DFT results

Task: estimate the PBEsol result for CaPtCdSn (space group Amm2) (-1.5% biaxial strain in the (010) plane).
Answer: a 7.651 Å, unit-cell parameter b 4.430 Å, c lattice constant 10.17 Å, mass density 8.986 g cm⁻³, mean NN distance 2.779 Å and shortest Sn nearest-neighbour distance 2.684 Å

Task: estimate the r2SCAN result for niobium ditelluride (space group Pa-3) (remark: doubtful: it includes the strain energy of another functional's geometry).
Answer: total energy relative to the octahedrally coordinated 1T polytype 343.5 meV/atom

Q: What does PBEsol+D3(BJ) give for calcium sulfate (space group F-43m) (+2% strain along [111], no Poisson relaxation)?
A: The strain energy per atom is 1.881 meV/atom and the uniaxial stress (+ tensile, − compressive) is 1.194 GPa.

Task: estimate the PBE+D3(BJ) result for W2NbVS8 (space group Pmm2) (remark: doubtful).
Answer: near-Fermi-level density of states (DOS, window half-width ≈ 0.4 eV) 0.438 states/eV per atom

Task: estimate the LDA result for Ge2Au2Te5 (space group P-3m1).
Answer: enthalpy of formation -0.1 eV per atom

Task: estimate the PBEsol result for AgYTe2 (space group P-42_1m) (uniaxial strain ∥ [110]: -2%) (remark: doubtful).
Answer: average high-frequency dielectric constant 12.28 and isotropically averaged refractive index n(λ → ∞) 3.504

Q: What does PBEsol give for ordered LiCl0.75Br0.25 (space group C2/m) (+2.4% biaxial strain in (010), no Poisson relaxation)?
A: The strain energy per atom is 4.182 meV/atom and the ⟨σ∥⟩ (tension positive) is 1.719 GPa.

Task: estimate the GFN1-xTB (tight binding) result for altaite (lead telluride) ((001) in-plane biaxial strain of -1%).
Answer: V/N 30 Å^3/atom
Experiment gives unstrained PbTe (Fm-3m) a volume of 29.18 Å³/atom (diffraction).